Simulation summary

At the DFT-LDA level, IrO$_2$ (iridium(IV) oxide) (Pa$\bar{3}$, No. 205) shows a DOS near E$_F$ (about ±0.4 eV) of 0.608 states/eV per atom.
According to HSE06@PBE, an isolated sheet of Si$_3$H (P$\bar{3}$m1, No. 164) (1 layer) has a calculated smallest valence-to-conduction band gap at the same k-point of 2.112 eV.
At the PET-OMat-S (machine-learned potential) level, the (111) surface of Ni3Ga (Pm-3m) (8.3 Å film) shows a specific surface energy of 1.63 J m⁻².
According to DFT (PBE), the (010) face of FeSbS (P2$_1$/c, No. 14) (5.8 Å film) (remark: doubtful) has a valence band maximum below the vacuum level of 4.84 eV.
At the DFT (PBE) level, the (10-10) surface of GaSe (P63/mmc) (6.5 Å film) shows a mean nearest-neighbour distance of 2.690 Å, an extent of the slab's atomic coordinates along the surface normal of 5.167 Å and a shortest interatomic distance of 2.674 Å.
According to PET-OMAD-S (machine-learned potential), ordered Ge$_{0.5}$Si$_{0.5}$C (R3m, No. 160) has a ΔH$_f$ of 0.25 eV atom⁻¹.
At the AM05 level, the (11$\bar{2}$0) face of ZrWC$_2$ (P$\bar{6}$m2, No. 187) (4.6 Å film) shows a WF of 3.12 eV.
At the DFT (r2SCAN) level, the (001) surface of TiIrSi2 (P21/m) (12.0 Å film) shows a mean nearest-neighbour distance of 2.413 Å, an extent of the slab's atomic coordinates along the surface normal of 11.32 Å and a shortest interatomic distance of 2.365 Å.
According to HSE06@PBE, MgCaO$_2$ (R$\bar{3}$m, No. 166) has a calculated smallest valence-to-conduction band gap at the same k-point of 6.190 eV.
According to DFT (PBEsol), InGaO3 (R-3) has a one-third of the trace of the high-frequency dielectric tensor of 4.776 and an orientationally averaged refractive index in the long-wavelength limit of 2.185.
At the PBE+D3(BJ) level, ordered W$_{0.5}$Mo$_{0.5}$Se$_2$ (C2/m, No. 12) shows a calculated smallest valence-to-conduction band gap at the same k-point of 1.198 eV. Measurements on W0.5Mo0.5Se2 (alloy, P63/mmc) find a smallest direct gap of 1.6 eV (80 K, reflectance).
At the DFT (r2SCAN) level, Zr$_{\mathrm{Ti}}$ in TiNiSi$_2$ (P4/mmm, No. 123) (25% Zr) shows a DOS near E$_F$ (about ±0.4 eV) of 0.437 states/eV per atom.
According to r²SCAN+rVV10, PbSb2Te4 (R-3m) has a calculated largest gap near E$_F$ of 0.485 eV and a calculated gap between the highest occupied and lowest unoccupied levels of 0.485 eV.
According to DFT (PBEsol), SnSi3Ge4 (Pmm2) has a lattice constant a of 4.016 Å, a unit-cell parameter b of 8.042 Å and a c-axis lattice parameter of 5.694 Å.
At the hybrid DFT (HSE06) level, BaScAlB$_2$O$_7$ (R3, No. 146) (remark: doubtful: it includes the strain energy of another functional's geometry) shows a mixing energy relative to BaAl$_2$B$_2$O$_7$ and BaSc$_2$B$_2$O$_7$ in the R32 structure of 4.966 meV atom⁻¹.
According to hybrid DFT (HSE06), the (10-10) surface of PbSn2SSe2 (P-3m1) (10.9 Å film) (remark: doubtful: the step to a band edge, which was taken from another method's bands, may not hold here) has a calculated VBM–CBM gap of 0.65 eV.
According to DFT (r2SCAN), C$_{\mathrm{N}}$ (1-fold site) in GaAlNAs (P3m1, No. 156) (12.5% C) has a lattice constant a of 3.568 Å, a c-axis lattice parameter of 11.99 Å, an average distance from the dopant site to its nearest neighbor of 1.944 Å and a lattice volume change on a per-atom basis of -0.665 %.
At the DFT (PBEsol) level, the (110) face of Li$_2$ZnGe (F$\bar{4}$3m, No. 216) (6.5 Å film) shows a mean nearest-neighbour distance of 2.570 Å, an extent of the slab's atomic coordinates along the surface normal of 5.285 Å and a shortest interatomic distance of 2.483 Å.
According to DFT (PBE), the (110) face of HfTi$_2$N$_3$ (I4/mmm, No. 139) (8.7 Å film) has a specific surface energy of 1.34 J m⁻².
At the DFT (PBEsol) level, a neutral Y vacancy (site 1 of 2) in Sc2Y2AlN5 (R3m) (30-atom cell) (remark: doubtful: the moment doesn't fit the electron count, so bands are partly filled on this k-mesh) shows a net spin magnetization integrated over the cell of 0.702 μ_B and a highest spin magnetic moment among all atomic sites of 0.060 μ_B.
At the PET-OMat-S (machine-learned potential) level, neutral Va$_{\mathrm{Nb}}$ in Nb$_2$CSn MAX phase (32-atom cell, from the pure elements) shows an E$_f$ of 2.67 eV.
At the rigid-ion Morse (force field) level, ordered Mg$_{0.5}$Zn$_{0.5}$O (Pmn2$_1$, No. 31) shows an atomic volume of 11.8 Å³ per atom.
At the DFT (PBE) level, the (10$\bar{1}$0) face of Hf$_3$As$_2$S$_3$ (P$\bar{6}$2m, No. 189) (12.4 Å film) (remark: doubtful) shows a DOS near E$_F$ (about ±0.2 eV) of 0.120 states/eV per atom.
At the SevenNet-0 (machine-learned potential) level, NbV$_3$O$_8$ (P2/m, No. 10) shows an atomic volume of 11.0 Å³ per atom.